{"compound": "B1 rubidium iodide", "method": "PBEsol", "K_0 [GPa]": 11, "measured": "bulk modulus = 10.6 GPa (rocksalt, 293 K)"}
{"compound": "delta-titanium hydride", "space_group": "Fm-3m, no. 225", "method": "PET-MAD-S 1.6 (machine-learned potential)", "V/N [Å3/atom]": 7.2, "measured": "volume = 7.42 Å³/atom (diffraction)"}
{"compound": "delta′-niobium nitride", "space_group": "P6_3/mmc, no. 194", "method": "PBE", "V/N [Å3/atom]": 10.9, "measured": "volume = 10.55 Å³/atom (diffraction)"}
{"compound": "tetragonal Ir2RhPt intermetallic", "space_group": "I4/mmm, no. 139", "method": "PBEsol", "ρ(300 K) [uOhm cm]": 7.2}